In3Te4 (R-3m), +4.5% shear strain between [11-20] and [0001] by r²SCAN+D3(BJ) => N(E) within ~0.2 eV of EF 0.194 states/eV per atom, elastic strain energy 2.036 meV per atom, shear stress 0.464 GPa
Ba3ZnAs2O (P4/mmm) by DFT-PBEsol => atomic volume 32.3 Å3/atom
Zr4HfSiN2 (P-6m2), -1.2% biaxial strain in the (0001) plane by HSE12s => theoretical band gap Eg 0.00 eV
Co3Mo2Al (P4/mmm), on the lattice of Ti3Mo2Al by PBEsol+SOC => net magnetization 0.86 Bohr magnetons per atom
Cs4Ca2Cl4IBr3 (Amm2, No. 38) by hybrid DFT (HSE06) => longest Cl bond length in the first coordination shell 2.734 Å
HfSb2 (Pnma, No. 62) by MACE-MPA-0 (machine-learned potential) => softest optical mode frequency at q = 0 (negative if unstable) 53.72 cm^-1
Sr2CaCoS6 (P2_1/c, No. 14) by DFT-PBEsol => softest optical mode frequency at q = 0 (negative if unstable) -94.01 cm^-1
Ti2MoGe6 (C222, No. 21) by r²SCAN+SOC => theoretical band gap Eg 0.00 eV
Cd5PbS3Se3 (P3m1, No. 156) by rev-vdW-DF2 => formation energy from the elements -0.61 eV per atom
Sn3Si3C4Ge2 (P3m1, No. 156) by hybrid DFT (HSE06) => theoretical band gap Eg 0.00 eV
Ba4SiF4 (C2/m, No. 12) by PET-MAD-S 1.6 (machine-learned potential) => softest optical mode frequency at q = 0 (negative if unstable) 44.45 cm^-1
FePd3 (I4/mmm, No. 139) by DFT-PBEsol => theoretical band gap Eg 0.00 eV [experiment: FePd3 (Pm-3m): band gap = 0 eV (a metal, no gap)]
LuVAsO (Pmma, No. 51) by hybrid DFT (HSE06) => net magnetization 0.00 Bohr magnetons per atom
CaEuFe4Si4 (Cmmm), -2% biaxial strain in the (010) plane by DFT (r2SCAN) (remark: doubtful) => elastic strain energy 7.863 meV per atom, average in-plane normal stress (+ tensile, − compressive) -4.199 GPa
Ga4SbSe3 (I4/mmm, No. 139) by r²SCAN+SOC => atomic volume 21.3 Å3/atom
scheelite ZrGeO4, -0.5% biaxial strain in the (001) plane by DFT (r2SCAN) => cell parameter a 4.854 Å, cell parameter along the c axis 10.64 Å, density ρ 6.037 g/cm³, mean NN distance 1.832 Å, shortest Zr–neighbor distance in the first coordination shell 2.136 Å, longest Zr bond length in the first coordination shell 2.278 Å [experiment: unstrained ZrGeO4 (I41/a): a = 4.866, c = 10.55 Å]
CGe8Si3 (P3m1, No. 156) by MS1 (remark: doubtful: it includes the strain energy of another functional's geometry) => formation energy from the elements 0.27 eV per atom
Na3VSe4 (Immm, No. 71) by hybrid DFT (HSE06) => theoretical band gap Eg 2.19 eV
cubic SrNbO3, +0.8% biaxial strain in the (111) plane by DFT-PBEsol => theoretical band gap Eg 0.00 eV
MnFe4Al3 (P4/mmm, No. 123), +1% uniaxial strain along [001] by DFT-PBEsol => cell parameter a 2.795 Å, cell parameter along the c axis 11.50 Å, density ρ 6.640 g/cm³, mean NN distance 2.423 Å, shortest Fe–neighbor distance in the first coordination shell 2.387 Å, longest Fe bond length in the first coordination shell 2.964 Å
SnSe (I4/mmm, No. 139), on the lattice of PbSe by rev-vdW-DF2 => absorption edge at α = 10 μm⁻¹ 0.976 eV, optical reflectivity at a wavelength of 589 nm 57.76 %, index of refraction n for 589 nm light 4.613, imaginary refractive index (589 nm) 3.489, index of refraction n for 193 nm light 1.333, imaginary refractive index (193 nm) 1.310 [experiment: unstrained SnSe (orthorhombic distorted rock salt, Pnma): refractive index = 3.9 (300 K)]
monoclinic CaGe2O5, +5.4% shear strain between [100] and [010] by DFT (r2SCAN) => hole eff. mass (directional harmonic avg.) 2.772 m₀, elastic strain energy 5.777 meV per atom, shear stress 3.065 GPa
ZnIn8 (I4/mmm) by MS-B86bl (remark: doubtful: it includes the strain energy of another functional's geometry) => formation energy from the elements 0.05 eV per atom
Hg3RbNa2BiAs (P3m1, No. 156) by hybrid DFT (HSE06) => theoretical band gap Eg 0.00 eV